crystal, symmetry, system, theory, remark, result, experiment
SnSiGe2, #26, "neutral silicon-on-tin antisite defect (SiSn) (site 2 of 2), periodic cell with 32 atoms", r²SCAN50, -, calculated largest energy gap near the Fermi level 2.389 eV; calculated energy separation between the highest filled and lowest empty states 2.389 eV, -
AgNCO, #11, "nickel incorporated on the silver sublattice (NiAg), site fraction 1/8", HSEsol, -, calculated largest energy gap near the Fermi level 2.601 eV; calculated energy separation between the highest filled and lowest empty states 2.601 eV; total magnetic moment per cell 1 Bohr magnetons; largest local spin magnetic moment μ_spin 0.941 Bohr magnetons, -
Ag4TeO4S, #198, "titanium incorporated on the silver sublattice (TiAg) (6-fold site), site fraction 1/16", hybrid DFT (HSE06), doubtful, calculated largest energy gap near the Fermi level 1.349 eV; calculated energy separation between the highest filled and lowest empty states 1.349 eV, -
Ti4ZrS10, #164, -, r²SCAN+D3(BJ), -, calculated largest energy gap near the Fermi level 0.302 eV; calculated energy separation between the highest filled and lowest empty states 0.302 eV, -
Zn2CdPbSe4, #82, "silver incorporated on the lead sublattice (AgPb), site fraction 1/4", hybrid DFT (HSE06), -, calculated largest energy gap near the Fermi level 1.448 eV; calculated energy separation between the highest filled and lowest empty states 0.000 eV, -
LuSeO3F, #11, -, hybrid DFT (HSE06), -, calculated largest energy gap near the Fermi level 5.542 eV; calculated energy separation between the highest filled and lowest empty states 5.542 eV, -
AlGa2InSb4, #82, "boron incorporated on the aluminum sublattice (BAl), site fraction 1/4", hybrid DFT (HSE06), -, calculated largest energy gap near the Fermi level 0.746 eV; calculated energy separation between the highest filled and lowest empty states 0.746 eV, -
FeAgRb2F6, #225, -, DFT (PBEsol), not the ground state, calculated largest energy gap near the Fermi level 0.464 eV; calculated energy separation between the highest filled and lowest empty states 0.464 eV, -
2H delafossite AlAgO2, -, "arsenic incorporated on the aluminum sublattice (AsAl), site fraction 1/8", hybrid DFT (HSE06), -, calculated largest energy gap near the Fermi level 1.103 eV; calculated energy separation between the highest filled and lowest empty states 1.103 eV, undoped AlAgO2 (Pna21): band gap 2.95 eV (powder)
Bi2O2Te, #139, -, hybrid DFT (HSE06), -, calculated largest energy gap near the Fermi level 0.296 eV; calculated energy separation between the highest filled and lowest empty states 0.296 eV, -
Eu3B2O6, R-3c, "neutral Eu vacancy, 44-atom cell", hybrid DFT (HSE06), -, calculated largest energy gap near the Fermi level 2.390 eV; total magnetic moment per cell 75 Bohr magnetons; largest local spin magnetic moment μ_spin 6.728 Bohr magnetons, -
SnMg4SiO8, #156, "neutral lithium interstitial defect (Li_i), periodic cell with 42 atoms", DFT (LDA), -, calculated largest energy gap near the Fermi level 2.876 eV; calculated energy separation between the highest filled and lowest empty states 0.000 eV, -
Zn6SSe5, #25, "neutral oxygen interstitial defect (O_i), periodic cell with 24 atoms", r²SCAN+D3(BJ), -, calculated largest energy gap near the Fermi level 1.907 eV; calculated energy separation between the highest filled and lowest empty states 1.907 eV, -
Sn3O4, #55, -, TASK, -, calculated largest energy gap near the Fermi level 2.108 eV; calculated energy separation between the highest filled and lowest empty states 2.108 eV, Sn3O4 (phase not stated): optical gap 2.73 eV (microwave-hydrothermal flower-like microspheres)
K2N2O5, #1, "neutral potassium monovacancy (VK) (6-fold site), periodic cell with 54 atoms", hybrid DFT (HSE06), -, calculated largest energy gap near the Fermi level 3.091 eV; calculated energy separation between the highest filled and lowest empty states 0.284 eV; total magnetic moment per cell 1 Bohr magnetons; largest local spin magnetic moment μ_spin 0.125 Bohr magnetons, -
pyrite-type PtN2, -, "selenium incorporated on the platinum sublattice (SePt), site fraction 1/16", SOGGA11-X, -, calculated largest energy gap near the Fermi level 2.964 eV; calculated energy separation between the highest filled and lowest empty states 2.964 eV, -
In3P2As, #5, "neutral phosphorus-on-indium antisite defect (PIn) (site 1 of 3), periodic cell with 36 atoms", RS-DDH, "doubtful: the step to a band edge, which was taken from another method's bands, may not hold here", calculated largest energy gap near the Fermi level 0.722 eV; calculated energy separation between the highest filled and lowest empty states 0.722 eV, -
Sc2C3N6, #167, "lead incorporated on the scandium sublattice (PbSc), site fraction 1/8", DD-r²SCANH, -, calculated largest energy gap near the Fermi level 2.888 eV; calculated energy separation between the highest filled and lowest empty states 1.347 eV; total magnetic moment per cell 1 Bohr magnetons; largest local spin magnetic moment μ_spin 0.187 Bohr magnetons, -
ZrCuGaS3, Cmcm, "neutral Cu-on-S antisite (3-fold site), 36-atom cell", DFT (PBEsol), -, calculated largest energy gap near the Fermi level 0.234 eV; calculated energy separation between the highest filled and lowest empty states 0.000 eV, -
MoV2HfO10, #31, "gallium incorporated on the hafnium sublattice (Ga_Hf), site fraction 1/4", hybrid DFT (HSE06), -, calculated largest energy gap near the Fermi level 1.838 eV; calculated energy separation between the highest filled and lowest empty states 1.838 eV; total magnetic moment per cell 1 Bohr magnetons; largest local spin magnetic moment μ_spin 0.512 Bohr magnetons, -
clinopyroxene CaZnGe2O6, C2/c, "Si substituting for Ge, 1 in 8", DD-RSH-CAM, -, calculated largest energy gap near the Fermi level 6.613 eV; calculated energy separation between the highest filled and lowest empty states 6.613 eV, -
In2TlCsI4, #10, "potassium incorporated on the cesium sublattice (KCs), site fraction 1/4", hybrid DFT (HSE06), -, calculated largest energy gap near the Fermi level 2.743 eV; calculated energy separation between the highest filled and lowest empty states 2.743 eV, -
Al3In2P4Sb, #8, "neutral hydrogen interstitial defect (H_i), periodic cell with 30 atoms", hybrid DFT (HSE06), -, calculated largest energy gap near the Fermi level 1.368 eV; calculated energy separation between the highest filled and lowest empty states 0.000 eV, -
Zn7MgS5Se3, #156, "neutral selenium monovacancy (VSe) (site 2 of 3), periodic cell with 48 atoms", hybrid DFT (HSE06), -, calculated largest energy gap near the Fermi level 2.459 eV; calculated energy separation between the highest filled and lowest empty states 2.459 eV, -